Calculations on Mg2SnSiN4 [No. 82] with PET-MAD-S 1.6+D3(BJ) (machine-learned potential) yield a volume per atom of 12 Å³/atom.
Calculations on a P substitutional on N (next to 2 Nb and 4 Ti) in Ti2Nb2CN3 [No. 139] (1/12 substitution) with DFT (LDA) yield an electronic DOS in a window of about ±0.4 eV centered on the Fermi energy of 0.423 states/eV per atom.
Calculations on a (100) slab of CuBiSCl2 [No. 63] (d_slab = 6.0 Å) with PBEsol+D3 (remark: doubtful: it includes the strain energy of another functional's geometry) yield a specific surface energy of 0.7 J/m2.
Calculations on Ni3PtSi4 [No. 6] with DFT-PBEsol yield an electronic DOS in a window of about ±0.4 eV centered on the Fermi energy of 0.283 states/eV per atom.
With DFT-PBE, we obtain for LaCeO2Te [I4mm] a formation energy of -2.9 eV atom⁻¹.
Calculations on Ti2MoWS8 [Pm] with rev-vdW-DF2 yield an electronic DOS in a window of about ±0.4 eV centered on the Fermi energy of 0.299 states/eV per atom and a mixing energy relative to TiMoS4 and TiWS4 in the R3m structure of -1.194 meV per atom.
Calculations on CaCu5-type LaCu5 with DFT (LDA) yield a volume per atom of 15 Å³/atom.
With DFT-PBEsol, we obtain for nickelous oxide [No. 225] a unit-cell parameter a of 4.111 Å. In the lab, NiO (Fm-3m) shows a = 4.181 Å (rock salt).
With optB86b-vdW, we obtain for rucklidgeite (PbBi2Te4) a direction-averaged hole mass mh (harmonic mean) of 0.186 m0.
With DFT-r2SCAN, we obtain for a (010) slab of lithium selenoindate [No. 33] (d_slab = 8.4 Å) a mean nearest-neighbor separation of 2.520 Å, a distance between the top and bottom atomic planes of the slab of 6.935 Å and a smallest interatomic separation of 2.445 Å.
With PET-OMat-S (machine-learned potential), we obtain for Na2AgCu3Cl6 [No. 157] a formation energy of -1.0 eV atom⁻¹.
With PBE+D3(BJ), we obtain for a 2D form of vanadium(IV) sulfide [No. 164] (1 ML) a WF of 5.4 eV.
With DFT (LDA), we obtain for a (111) thin film of elemental tantalum (thickness t ≈ 10 Å) an electronic DOS in a window of about ±0.2 eV centered on the Fermi energy of 1.261 states/eV per atom.
Calculations on In3GaP4 [No. 215] with GW (G₀W₀@PBE) yield a computed electronic band gap of 1.4 eV. Experimentally, In0.75Ga0.25P (P63mc) has a band gap of 1.6 eV (nanostructure, 10 K, photoluminescence assigned to band-to-band emission).
With DFT-PBEsol, we obtain for a neutral N interstitial in Al3GaN4 [No. 221] (supercell size: 32 atoms) a computed maximum gap around the Fermi energy of 1.169 eV and a computed electronic gap between occupied and empty levels of 0.000 eV. When Al0.75Ga0.25N (alloy, wurtzite, P63mc) is measured, the band gap is 5.25 eV (film, 300 K, deep-UV photoluminescence).
Calculations on the (010) surface of TaNbP2 [Cm] (8.4 Å film) with SevenNet-l3i5 (machine-learned potential) yield a specific surface energy of 2.4 J/m2.